{"formula": "carobbiite (KF)", "case": "non-spin-polarized", "experiment": "KF (Fm-3m): volume = 19.11 Å³/atom (diffraction)", "xc": "r²SCAN+rVV10", "atomic volume [Å³/atom]": 18}
{"formula": "SrCuSi", "sg": "P-6m2, #187", "xc": "r2SCAN", "atomic volume [Å³/atom]": 23}
{"formula": "RbU2O6", "sg": "Cmcm", "xc": "r2SCAN", "atomic volume [Å³/atom]": 19}
{"formula": "CsClO4", "sg": "P-43m, #215", "experiment": "CsClO4 (F-43m): volume = 21.01 Å³/atom (diffraction)", "xc": "HSE06", "atomic volume [Å³/atom]": 23}